Simulation summary

crystal	symmetry	system	measured	method	result
AlGa2Ir2Ti3Zn	Amm2	-	-	r2SCAN	density 9.322 g/cm³; mean distance to the nearest neighbour 2.614 Å; lattice constant a 2.964 Å; lattice constant b 12.58 Å; lattice constant c 7.258 Å; mean distance from the Zn site to its 11 nearest neighbours 2.693 Å
silicon diselenide (SiSe2)	Ibam	under 2 GPa pressure	SiSe2 (Ibam): a = 6.003 Å (quoted from Pearson's Handbook, on the paper's own axes); SiSe2 (Ibam) at ambient pressure: density 3.65 g/cm³	HSE06+D3	lattice constant a 5.637 Å; lattice constant b 9.490 Å; lattice constant c 5.765 Å; density 4.006 g/cm³; mean distance to the nearest neighbour 2.265 Å; shortest distance from Se to its first shell of neighbours 2.265 Å